Simulation summary

Formula	Space group	Theory	Remark	Result	measured
Dy₂AgO₄	Cmce	r2SCAN+rVV10	4f moments left out	largest atomic moment 0.20 μB; magnetisation 0.00 T; lead of parallel spins over the best other order -10 meV per magnetic atom	-
ZrFe5Si3	Pnma	r2SCAN	-	largest atomic moment 2.52 μB; magnetisation 0.33 T; size of the spin polarisation at Fermi level 4 %; lead of parallel spins over the best other order -18 meV per magnetic atom	-
ilmenite CoMnO₃	-	r2SCAN	-	largest atomic moment 2.48 μB; magnetisation 0.00 T; lead of parallel spins over the best other order -108 meV per magnetic atom	saturation magnetisation 0.161 T (ilmenite, 298 K)
CoZr₁₅O₃₂	P1	PBE0	the magnetic order is undecided	largest atomic moment 3.09 μB; magnetisation 0.11 T	-
CaMnGe₂O₆	C2/c	r2SCAN+U+rVV10	-	largest atomic moment 4.20 μB; magnetisation 0.00 T; lead of parallel spins over the best other order -10 meV per magnetic atom	ordered moment 4.17 μB (for Mn, 2 K, neutron powder diffraction)
CeCo2Zn	P63/mmc	r2SCAN	-	largest atomic moment 1.63 μB; magnetisation 0.00 T; size of the spin polarisation at Fermi level 0.00 %	-
Ti₅Sb	Cmmm	r2SCAN	-	largest atomic moment 0.87 μB; magnetisation 0.00 T; size of the spin polarisation at Fermi level 0.00 %; lead of parallel spins over the best other order -8 meV per magnetic atom	-
Mn₂Co	Imma	r2SCAN	-	largest atomic moment 3.42 μB; magnetisation 1.53 T; size of the spin polarisation at Fermi level 32 %; lead of parallel spins over the best other order -160 meV per magnetic atom	-
BaNdMn₂O₅	P4/mmm	r2SCAN	4f moments left out	largest atomic moment 3.54 μB; magnetisation 0.00 T; size of the spin polarisation at Fermi level 0.00 %; lead of parallel spins over the best other order -139 meV per magnetic atom	-
Sc4ZrV23Ge24	C2	r2SCAN	-	largest atomic moment 0.43 μB; magnetisation 0.00 T; size of the spin polarisation at Fermi level 2 %	-
V₃Mn₃Si₂	R3m	r2SCAN	-	largest atomic moment 1.57 μB; magnetisation 0.49 T; size of the spin polarisation at Fermi level 100 %	-
CoMn2O4	I41/amd	r2SCAN+U	the magnetic order is undecided	largest atomic moment 3.33 μB; magnetisation 0.00 T; lead of parallel spins over the best other order -57 meV per magnetic atom	CoMn2O4 (spinel): saturation moment per atom 0.014 μB (4 K)
PuOsSi	Pnma	r2SCAN	-	largest atomic moment 4.52 μB; magnetisation 0.00 T; size of the spin polarisation at Fermi level 0.00 %; lead of parallel spins over the best other order -15 meV per magnetic atom	-
CrB₃₁N₃₂	Imm2	r2SCAN+rVV10	the magnetic order is undecided	largest atomic moment 1.96 μB; magnetisation 0.06 T; lead of parallel spins over the best other order 0.0 meV per magnetic atom	-
Y₆Bi₁₇TiO₃₆	P1	r2SCAN	the magnetic order is undecided	largest atomic moment 0.06 μB; magnetisation 0.01 T	-
UMg₁₆Al₁₂	I4̄3m	r2SCAN	the magnetic order is undecided	largest atomic moment 2.49 μB; magnetisation 0.06 T; size of the spin polarisation at Fermi level 6 %	-
alpha-Co2P2O7	P21/c	HSE06	-	largest atomic moment 2.66 μB; magnetisation 0.00 T; lead of parallel spins over the best other order -1 meV per magnetic atom	-
MnIrSi	Pnma	r2SCAN	-	largest atomic moment 3.86 μB; magnetisation 0.00 T; size of the spin polarisation at Fermi level 0.00 %; lead of parallel spins over the best other order -25 meV per magnetic atom	ordered moment 3.8 μB (for Mn, non-collinear cycloidal magnetic structure, neutron scattering)
LiSrHf₇O₁₆	P1	PBE0	the magnetic order is undecided	largest atomic moment 0.79 μB; magnetisation 0.04 T; lead of parallel spins over the best other order 0.0 meV per magnetic atom	-
Mn₄Fe₃Al	P4/mmm	r2SCAN	-	largest atomic moment 3.39 μB; magnetisation 0.25 T; size of the spin polarisation at Fermi level 2 %	-
Ba₁₆Mn₇GaO₃₂	C2/m	r2SCAN+U	the magnetic order is undecided	largest atomic moment 2.63 μB; magnetisation 0.04 T; size of the spin polarisation at Fermi level 13 %; lead of parallel spins over the best other order -17 meV per magnetic atom	-
Ti₄CO	P3̄m1	r2SCAN	-	largest atomic moment 0.14 μB; magnetisation 0.10 T; size of the spin polarisation at Fermi level 16 %; lead of parallel spins over the best other order 5 meV per magnetic atom	-
Na₁₂Co₄(TeO₄)(CO₃)₄(PO₄)₃	P1	r2SCAN+U	the magnetic order is undecided	largest atomic moment 2.61 μB; magnetisation 0.02 T; lead of parallel spins over the best other order -4 meV per magnetic atom	-
Ca8La8CdCo7Nb8O48	P1	r2SCAN+U	-	largest atomic moment 2.62 μB; magnetisation 0.03 T; lead of parallel spins over the best other order -4 meV per magnetic atom	-
Fe₄Co	I4/mmm	r2SCAN	-	largest atomic moment 2.90 μB; magnetisation 2.51 T; size of the spin polarisation at Fermi level 39 %; lead of parallel spins over the best other order 151 meV per magnetic atom	-
Li3CrV2O6	C2/m	r2SCAN+U+rVV10	the magnetic order is undecided	largest atomic moment 2.38 μB; lead of parallel spins over the best other order -56 meV per magnetic atom	-
CaCu₃Ga₂Sb₂O₁₂	Pn3̄	r2SCAN	-	largest atomic moment 0.68 μB; magnetisation 0.17 T; lead of parallel spins over the best other order 1 meV per magnetic atom	-
Cu₈Ga₇RhO₁₆	P1	r2SCAN	the magnetic order is undecided	largest atomic moment 0.73 μB; magnetisation 0.06 T; lead of parallel spins over the best other order -1 meV per magnetic atom	-
Tl₂NpF₆	Cmcm	r2SCAN	-	largest atomic moment 2.57 μB; magnetisation 0.00 T; lead of parallel spins over the best other order -2 meV per magnetic atom	-
body-centered cubic lanthanum metal	-	r2SCAN	-	largest atomic moment 0.34 μB; magnetisation 0.17 T; size of the spin polarisation at Fermi level 37 %; lead of parallel spins over the best other order 19.4 meV per magnetic atom	-
B2 VRu	-	r2SCAN	-	largest atomic moment 0.93 μB; magnetisation 0.35 T; size of the spin polarisation at Fermi level 70 %; lead of parallel spins over the best other order 43 meV per magnetic atom	-
KCu₃O₄	Cmmm	r2SCAN	-	largest atomic moment 0.31 μB; magnetisation 0.00 T; size of the spin polarisation at Fermi level 0.00 %	-